Calculated properties

V2STe2 (P-6m2, No. 187), spins antiparallel between neighbouring (11-20) planes by GGA-PBEsol -> volume 21.4 Å³ per atom
AuAgIn2Sn6 (C2) by GGA-PBEsol -> volume 24.7 Å³ per atom
Pb2OFCl (Cmme) by GGA-PBE -> volume 22.1 Å³ per atom [experiment: volume 20.61 Å³/atom (diffraction)]
FePd (Pm-3m, No. 221) by BLYP (remark: not the ground state) -> volume 15.0 Å³ per atom
Ge5SiN8 (R-3m, No. 166) by PET-OMat-S (machine-learned potential) -> volume 9.9 Å³ per atom
ZnMg5O6 (Cmmm, No. 65) by optB88-vdW -> volume 9.8 Å³ per atom
Fe2Mn4B (Fd-3m, No. 227) by GGA-PBE -> volume 10.8 Å³ per atom
ScHf3Al12 (P4mm) by r²SCAN -> volume 17.0 Å³ per atom
LuRbSe2 (R-3m, No. 166) by revPBE+D3 -> volume 30.1 Å³ per atom [experiment: volume 29.06 Å³/atom (153 K, diffraction)]
Ni (Fm-3m), spins ferromagnetic by r²SCAN -> volume 10.5 Å³ per atom [experiment: Ni (Fm-3m): volume 10.94 Å³/atom (293 K, diffraction)]
GeSi3 (R3m), +3% biaxial strain in the (0001) plane by GFN1-xTB (tight binding) -> volume 23.5 Å³ per atom
Co4FeCrGe2 (R-3m, No. 166), under biaxial strain of +2% in the (0001) plane by PET-OMat-S (machine-learned potential) -> volume 12.2 Å³ per atom
Cd2MgSeTe2 (Cm, No. 8), +3% [010] uniaxial strain by MACE-MPA-0+D3(BJ) (machine-learned potential) -> volume 32.3 Å³ per atom
MgBaOTe (R3m, No. 160) by SevenNet-l3i5+D3(BJ) (machine-learned potential) -> volume 23.8 Å³ per atom
WCuBa2O6 (Fm-3m, No. 225) by PET-OMat-S (machine-learned potential) -> volume 13.9 Å³ per atom [experiment: WCuBa2O6 (I4/m): volume 13.37 Å³/atom (diffraction)]
TaNbSe5 (Pm) by PET-OMAD-S (machine-learned potential) -> volume 30.1 Å³ per atom